Computed values

B4 Ge1 O14 Si1 Sr4 (space group P1, triclinic); G0W0 with spin-orbit coupling; calculated E_gap 7.79 eV
Au1 In1 Sn1 Te4 (space group I-4, tetragonal); HSE06 hybrid DFT; calculated E_gap 0.87 eV
Co1 Ge1 O6 Tb2 (space group R-3, rhombohedral); HSE06 hybrid DFT (remark: 4f levels left out); calculated E_gap 4.17 eV
ordered Sn0.5Ge0.5Se (space group Cm, monoclinic); HSE06 hybrid DFT; calculated E_gap 0.50 eV
GeSe (germanium monoselenide) (space group Cmcm, orthorhombic); evGW0; calculated E_gap 0.77 eV [measured: GeSe (Pnma): band gap 1.2 eV (optical)]
Ag1 In3 La6 Se14 (space group P3, trigonal); r2SCAN meta-GGA; calculated E_gap 1.76 eV
BaSnTeO6 (space group P312); HSE06 hybrid DFT; calculated E_gap 4.58 eV
Hf1 Pt1 S4 (space group R-3m, rhombohedral); G0W0 with spin-orbit coupling; calculated E_gap 1.83 eV